Calculated properties

When ordered Cd$_{0.75}$Zn$_{0.25}$S [No. 215] (under an applied pressure of 3 GPa) is calculated with r2SCAN meta-GGA, the mean atomic volume is 23 Å³ per atom.
We ran DFT (PBEsol) on GeMgN$_2$ [No. 160] (under an applied pressure of 15 GPa) and found that its mean atomic volume is 11 Å³ per atom.
When Cd$_4$Hg$_2$S$_3$Se$_3$ [No. 156] is calculated with r2SCAN meta-GGA, the orientationally averaged effective hole mass (harmonic average) is 0.209 m_0.
We ran DFT (PBE) on KNi$_2$O$_4$Rb$_3$ [No. 38] (under biaxial strain of -1.2% in the (001) plane) and found that its maximum spin magnetic moment on a single atom is 1.181 μB, its energy difference ΔE with respect to the unstrained lattice is 0.889 meV/atom and its mean in-plane stress (negative in compression) is -0.520 GPa.
We ran DFT (PBE) on BaPb2Sn3O9 [P4/mmm] and found that its mean atomic volume is 14 Å³ per atom.
When orthorhombic perovskite InLaO$_3$ (+1.5% uniaxial strain parallel to [010]) is calculated with HSE06@PBE, the calculated E$_g$^dir is 3.989 eV.
When HfPt3S8 [C2/m] is calculated with PBE+D3(BJ), the min. optical phonon freq. at Γ (imag. as negative) is -62.40 cm⁻¹.
When In$_2$O$_3$ [No. 167] (under an applied pressure of 15 GPa) is calculated with MACE-MPA-0 (machine-learned potential), the mean atomic volume is 12 Å³ per atom. As measured, In2O3 (R-3c) at ambient pressure has a volume of 12.61 Å³/atom (diffraction).